Calculated properties

| Compound | Space group | System | Functional | Result | experimental value |
|---|---|---|---|---|---|
| monoclinic HgCs2GeO4 | C2 | - | r²SCANh | computed band-gap energy 3.53 eV | - |
| monoclinic NaHSe | Cc | - | r²SCAN, from the elastic constants | longitudinal elastic wave velocity of the polycrystalline aggregate 2.58 km/s; transverse elastic wave velocity vt of the polycrystalline material 1.05 km/s; ΘD (elastic) 101 K | - |
| AuInTe2 | P42/mbc | - | r²SCAN+rVV10 | mass per unit volume 7.77 g/cm^3; energy relative to competing phases 73 meV per atom; atomisation energy per atom 3.07 eV/atom; DOS at EF 0.01 per eV per atom | - |
| B2 RuNb | Pm-3m | - | DFT (PBE) | cell volume per atom 16.0 A^3/atom | volume = 16.14 Å³/atom (diffraction) |
| LiNiOF | P4/nmm | - | r²SCAN+U | computed band-gap energy 3.49 eV | - |
| CsMgFeTe3 | Cmcm | - | r²SCAN+rVV10 | maximum local magnetic moment 3.49 μ_B; net magnetization 0.00 T; E(lowest non-FM order) − E(FM) -237 meV per magnetic atom | - |
| CoFeO2 | P21/m | - | r2SCAN meta-GGA | mass per unit volume 6.50 g/cm^3; energy relative to competing phases 180 meV per atom; atomisation energy per atom 4.94 eV/atom | - |
| cubic Pd3O4 | Pm-3n | - | DFT (PBE) | compression modulus 167 GPa | - |
| hexagonal Zn2Co3Y | P6/mmm | double counting: fixed, kelvin: 600 | PBEsol+DMFT at 600 K with a fixed double counting, paramagnetic | computed paramagnetic-phase band gap from dynamical mean-field theory 0.0 eV; correlation-induced mass enhancement calculated with DMFT 2.2; electronic specific heat coefficient γ per formula unit from dynamical mean-field theory 74.5 mJ/(mol K²); largest long-lived local moment along one axis in paramagnetic DMFT 0.7 μ_B; largest DMFT instantaneous on-site magnetic moment (z component) 1.52 μ_B | - |
| cubic AgNaCs2Cl6 | Fm-3m | - | HSE06 hybrid DFT | total magnetic moment per atom 0.00 Bohr magnetons per atom | - |
| monoclinic VO | C2/m | transition: Néel | r²SCAN linear response, mean field | molecular-field Néel point from a linear-response calculation 1378 K | - |
| D03 W3Ta | - | - | DFT (PBE) | formation energy per atom -0.09 eV/atom | - |